DFT results

1. wurtzite CuCl in P6_3mc: LDA directionally averaged hole effective mass (harmonic mean) 0.685 m_0; vs experiment: CuCl (F-43m): hole mass = 2 m_e (experimental value from a literature table)
2. Rb2PtCl4 in P4/mmm: revPBE (remark: doubtful) directionally averaged hole effective mass (harmonic mean) 8.581 m_0
3. InGa2AlO6 in Cm, (010) plane strained biaxially by +2%: revPBE+D3(BJ) (remark: doubtful) directionally averaged hole effective mass (harmonic mean) 4.713 m_0
4. Na3H6NbO7 in R3, lattice fixed to that of Na3H6VO7: GGA-PBE (remark: doubtful) directionally averaged hole effective mass (harmonic mean) 7.369 m_0
5. Cu2InAlO4 in C2/m: PBE+U+D3 (remark: doubtful) directionally averaged hole effective mass (harmonic mean) 2.610 m_0
6. ScYAl2O6 in R32: GGA-PBE directionally averaged hole effective mass (harmonic mean) 0.942 m_0
7. TiO2-II in Pbcn, -1% uniaxial strain along [010]: r²SCAN directionally averaged hole effective mass (harmonic mean) 2.162 m_0, strain energy E_s 0.838 meV atom⁻¹, uniaxial stress (tension positive) -2.346 GPa; vs experiment: unstrained TiO2 (anatase, I41/amd): hole mass = 0.8 m_e
8. PbGeBr6 in P312: r2SCAN+D3(BJ) directionally averaged hole effective mass (harmonic mean) 2.343 m_0
9. ordered Sb2Se2.5S0.5, freestanding sheet, in-plane uniaxial ε = +1.6%, ⊥ shortest lattice translation, other dimensions kept constant: GGA-PBEsol directionally averaged hole effective mass (harmonic mean) 0.737 m_0, strain energy E_s 0.508 meV atom⁻¹, 2D uniaxial stress σ (positive in tension) 0.409 N/m
10. MgZnO2 in P3m1, +0.8% uniaxial strain along [0001]: GGA-PBE directionally averaged hole effective mass (harmonic mean) 0.974 m_0, strain energy E_s 0.259 meV atom⁻¹, uniaxial stress (tension positive) 0.974 GPa
11. CaSrTi2O6 in Pmm2: GGA-PBEsol directionally averaged hole effective mass (harmonic mean) 1.299 m_0
12. alpha-cristobalite SiO2 in P4_12_12, under an applied pressure of 3 GPa: PBE+D3(BJ)-ATM directionally averaged hole effective mass (harmonic mean) 2.025 m_0